Within r2SCAN+rVV10, tetragonal Y$_2$HfInN (P4/mmm) is found to have a volume of 20.5 Å^3/atom. Ac2O3 (P-3m1) (at 8 GPa) was studied in PET-OMat-S+D3(BJ) (machine-learned potential), where its volume equals 16.2 Å^3/atom. As measured, Ac2O3 (P-3m1) at ambient pressure has a volume of 18.16 Å³/atom (diffraction). Within AM05, Pb4MgS5 (R-3m) (at 2 GPa) is found to have a volume of 23.4 Å^3/atom. SrSnSO6 (P312) was studied in DFT-PBEsol, where its volume equals 12.8 Å^3/atom. Within DFT-r2SCAN, orthorhombic Sr$_2$BiSb$_2$ (Immm) is found to have a volume of 33.8 Å^3/atom. Within DFT-PBEsol, CuAu-type CuGaTe$_2$ is found to have a volume of 26.8 Å^3/atom. tetragonal OsO$_4$ (I-42m) (at 4 GPa) was studied in r2SCAN+rVV10+SOC, where its volume equals 13.0 Å^3/atom. In the lab, OsO4 (C2) at ambient pressure shows a volume of 16.43 Å³/atom (diffraction). Within rSCAN, hexagonal KGaSi (P6$_3$/mmc) is found to have a volume of 27.1 Å^3/atom. Within HISS, Nb4CuGa (I422) is found to have a volume of 16.4 Å^3/atom. Within SevenNet-0 (machine-learned potential), orthorhombic RuPtO$_4$ (Cmmm) (-1.2% biaxial strain in the (001) plane) is found to have a volume of 11.0 Å^3/atom. orthorhombic Zr$_2$CoIr$_3$In$_2$ (C222) (+3% biaxial strain in the (010) plane) was studied in HSEsol, where its volume equals 16.5 Å^3/atom. cubic BiAuF$_6$ (Fm-3m) was studied in DFT-r2SCAN, where its volume equals 20.3 Å^3/atom. Within DFT-PBEsol, PdCd2Ga (Fmmm) is found to have a volume of 17.5 Å^3/atom. Within DFT (LDA), rhombohedral CdInBiTe (R3m) is found to have a volume of 34.5 Å^3/atom. monoclinic CaClI (C2/m) (-1.5% uniaxial strain along [001]) was studied in PBEsol+D3, where its volume equals 31.8 Å^3/atom. Cs2CaO2 (P-3m1) was studied in DFT-PBEsol, where its volume equals 23.2 Å^3/atom. tetragonal ordered MnIn$_{0.5}$Ga$_{0.5}$ (P4/mmm) was studied in PET-OMat-S (machine-learned potential), where its volume equals 15.4 Å^3/atom. Within PET-OMAD-S (machine-learned potential), rhombohedral ordered Zn$_{0.5}$Hg$_{0.5}$TiO$_3$ (R3) (+2.4% uniaxial strain along [0001]) is found to have a volume of 11.2 Å^3/atom. orthorhombic ordered PbS$_{0.25}$Se$_{0.5}$Te$_{0.25}$ (Cmmm) was studied in DFT-PBEsol, where its volume equals 28.9 Å^3/atom. Within HSE06+D3(BJ), monoclinic AsOF (Cc) is found to have a volume of 16.5 Å^3/atom. trigonal MgSnN$_2$ (P3m1) was studied in DFT-r2SCAN, where its volume equals 14.0 Å^3/atom. orthorhombic Rb$_3$ClBr$_2$ (Immm) was studied in DFT-HSE06, where its volume equals 40.6 Å^3/atom. Within PET-OMat-S+D3(BJ) (machine-learned potential), gamma′-GaSe (-4.5% biaxial strain in the (0001) plane) is found to have a volume of 22.8 Å^3/atom. In experiments on unstrained GaSe (P63/mmc), the volume is 24.13 Å³/atom (diffraction). Within PET-OMat-S (machine-learned potential), tetragonal TaNb$_2$Mo$_5$ (I4/mmm) (-0.5% biaxial strain in the (001) plane) is found to have a volume of 16.5 Å^3/atom.